When Cu₆SeS₅ (P3m1, trigonal) (4.5 GPa) is calculated with r2SCAN+SOC, the density of states N(E) averaged over approximately EF ± 0.4 eV is 0.306 states/eV per atom. We ran r2SCAN on MgZnCr₃O₈ (magnesium zinc chromium oxide) (P6₃mc, hexagonal) and found that its net magnetic moment μ is 0.46 μB/atom. We ran PBE on intermetallic Ta₂V₃Cu (P6₃/mmc, hexagonal) and found that its maximum local spin moment is 0.000 μB. We ran MACE-MPA-0 (machine-learned potential) on TiRuIrAl (P4mm) (+3.6% biaxial strain in the (110) plane) and found that its strain energy is 43.45 meV per atom and its average of the two in-plane principal stresses (tension taken as positive) is 12.34 GPa. When ordered MnS₀.₅Se₀.₅ (P-6m2, hexagonal) (+2% [1-100] uniaxial strain, lateral dimensions fixed) is calculated with PBE, the net magnetic moment μ is 0.00 μB/atom. We ran PBEsol on B2 rhodium aluminide (Pm-3m, cubic) and found that its density of states N(E) averaged over approximately EF ± 0.2 eV is 0.259 states/eV per atom, its polycrystalline shear modulus in the Voigt-Reuss-Hill approximation is 100.4 GPa, its aggregate Young's modulus Y (VRH) is 260.3 GPa, its c11 is 315.4 GPa, its c12 is 162.3 GPa and its c44 is 120.3 GPa. When ordered W₀.₅Mo₀.₅S₂ (R3m, rhombohedral) ((0001) biaxial strain, ε = +2.4%) is calculated with LDA, the calculated minimum direct band gap is 1.339 eV. Experiment gives unstrained W0.5Mo0.5S2 (alloy, 2H, P63/mmc) a smallest direct gap of 1.94 eV (80 K, reflectance spectroscopy). We ran MACE-MPA-0 (machine-learned potential) on LiCu3In2 (P-6m2) (remark: without LO-TO splitting) and found that its highest optical phonon frequency at Γ is 271 cm-1. We ran LAK on RuCo₂Si₆ (ruthenium cobalt silicide) (Immm, orthorhombic) and found that its density of states N(E) averaged over approximately EF ± 0.2 eV is 0.403 states/eV per atom. We ran PBE on PtGe3S2Se2 (Imm2) and found that its density of states N(E) averaged over approximately EF ± 0.2 eV is 0.286 states/eV per atom. When GeCTe4 (C2) is calculated with PBE, the unit-cell parameter a is 12.40 Å, the b-axis lattice constant is 6.786 Å, the lattice parameter c is 10.88 Å, the mass per unit volume is 4.629 g/cc, the mean nearest-neighbor separation is 2.336 Å and the cell angle beta (conventional cell) is 111.1 degrees. We ran MS2 on cubic perovskite lead metastannate and found that its calculated Eg is 1.94 eV. Experimentally, PbSnO3 (Fd-3m) has a band gap of 2.8 eV (powder, UV-vis diffuse reflectance).